First-principles data

Crystal; Symmetry; Method; Remark; Volume [Å³/atom]; measured
CoCu2; P-3m1; DFT-PBEsol; -; 11.1; -
ordered AlP0.8As0.2; #160; DFT-PBE; -; 21.4; -
Fe3Pd; Cmmm; PET-OMat-S (machine-learned potential); -; 12.8; Fe3Pd (Pm-3m): volume = 13.91 Å³/atom (diffraction)
B3 BeS; -; MACE-MPA-0 (machine-learned potential); -; 14.4; -
Ga3Se2S; Cm; PET-MAD-S 1.6+D3(BJ) (machine-learned potential); -; 23.4; -
Mo2TaNbO8; #35; CHGNet 0.3.0 (machine-learned potential); doubtful: it relaxed to a cell whose proportions differ from the given one's by over 8%; 12.5; -
Hg2ZnCdTe4; #121; PET-OMat-S (machine-learned potential); -; 34.8; -
Zr4CrN5; Immm; DFT-PBEsol; -; 11.2; -
Mg2Cd2HgTe2Se3; #1; DFT-PBEsol; -; 29.9; -
Hg3ZnSe2Te2; Cm; Stillinger-Weber (force field); -; 29.3; -
CaZn3Pd2; Cmmm; DFT-PBE; -; 17.9; -
B19′ NiTi; -; EAM (force field); doubtful: it relaxed to a cell whose proportions differ from the given one's by over 8%; 14.2; volume = 13.69 Å³/atom (diffraction)
VC; #71; PET-MAD-S 1.6 (machine-learned potential); -; 8.9; VC (Fm-3m): volume = 9.14 Å³/atom (diffraction)
Cd8Zn3HgS2Se10; #1; PET-OMat-S+D3(BJ) (machine-learned potential); -; 26.6; -
ordered Mg0.2Zn0.8S; #160; DFT-r2SCAN; -; 20.2; -
Ti2VFe3; #164; PET-OMat-S (machine-learned potential); -; 12.5; -